Computed values

Compound, Symmetry, System, Theory, Remark, Result, expt.
NbSbO4, "P-1, no. 2", -, "r2SCAN for the defects, against the other code's G0W0 band edges", -, p-type limit of E_F − E_V(G0W0) 1.57 eV, -
TcP3, "Pnma, no. 62", -, r2SCAN+rVV10, -, ΔE_f -0.53 eV atom⁻¹, -
Zr6O, P-31m, -, r²SCAN, -, Wulff shape elongation 1; flatness of the Wulff construction 1.021; percentage of total facet area from the dominant form in the equilibrium morphology 30 %; area-averaged γ of the equilibrium crystal shape (ECS) 1.79 J/m²; energy of formation of a 5 nm nanocrystal -0.572 eV atom⁻¹; particle sphericity from the Wulff construction 0.96, -
MnFeGa2, "I4/mmm, no. 139", -, r²SCAN, -, ΔE_f -0.17 eV atom⁻¹, -
CaNd63, "Fm-3m, no. 225", -, r²SCAN, 4f moments left out, total magnetic moment per atom 0.00 Bohr magnetons per atom, -
Ba4Sn4O11, "Amm2, no. 38", -, r²SCAN, -, theoretical E_g^dir 1.81 eV, -
Ca3Pd3In, "Cmcm, no. 63", -, r²SCAN, -, ΔE_f -0.72 eV atom⁻¹, -
(013) TaNiSi surface, "Pnma, no. 62", nonmagnetic calculation, r2SCAN+rVV10, -, E_vac − E_F 4.57 eV, -
ZrMo2O8, C2/m, -, HSE06, -, theoretical E_g^dir 4.39 eV, -
chalcopyrite magnesium germanium arsenide, -, -, RPBE, -, ΔE_H (RPBE) 0.15 eV, -
CaSeO4, I41/a, -, r²SCAN, -, compression modulus 88 GPa, -
sylvanite AgAuTe4, -, -, r²SCAN, -, average volume per atom 29.4 A^3/atom, volume = 27.76 Å³/atom (diffraction)